With PET-OMat-S (machine-learned potential), we obtain for the Ta-Nb compound TaNb [No. 221] (at 4 GPa) a V/N of 17.9 A^3/atom.

Calculations on Sb2SSeI2 [P21/m] (-0.8% uniaxial strain along [001]) with PET-MAD-S 1.6+D3(BJ) (machine-learned potential) yield a V/N of 30.9 A^3/atom.

Calculations on Ta$_5$Ge$_3$ (tantalum germanide) [No. 140] with PET-OMat-S (machine-learned potential) yield a V/N of 16.8 A^3/atom.

Calculations on NiAl7 [I4/mmm] (+1.2% biaxial strain in the (001) plane) with PET-OMAD-S (machine-learned potential) yield a V/N of 15.2 A^3/atom.

With GGA-PBEsol, we obtain for the Co-Ni-Al compound CoNi$_3$Al$_4$ [No. 123] ((001) biaxial strain, ε = -0.75%) a V/N of 11.6 A^3/atom.

Calculations on KNbSe3 [R3m] with rSCAN yield a V/N of 27.6 A^3/atom.

With PET-OMat-S+D3(BJ) (machine-learned potential), we obtain for MgGeO3 [P4mm] (at 1 GPa) a V/N of 11.4 A^3/atom. In the lab, MgGeO3 (C2/c) at ambient pressure shows a volume of 10.88 Å³/atom (293 K, diffraction).

With PBE+D3(BJ), we obtain for TaNbW2Se8 [P-6m2] (-0.5% uniaxial strain along [11-20]) a V/N of 20.5 A^3/atom.

With rVV10, we obtain for Ga$_2$AlBN$_4$ [No. 8] (at 3 GPa) a V/N of 12.0 A^3/atom.

Calculations on Mg$_3$Cd$_3$Zn$_2$S$_8$ (magnesium cadmium zinc sulfide) [No. 12] (at 6 GPa) with vdW-DF-cx yield a V/N of 17.2 A^3/atom.

Calculations on SrTiO3 [P4mm] (at 1.5 GPa) with GGA-PBEsol yield a V/N of 11.7 A^3/atom. When SrTiO3 (Pm-3m) at ambient pressure is measured, the volume is 11.91 Å³/atom (diffraction).

Calculations on PbSi$_2$Ge$_3$ [No. 156] ((0001) biaxial strain, ε = +1.5%) with MACE-MPA-0 (machine-learned potential) yield a V/N of 25.2 A^3/atom.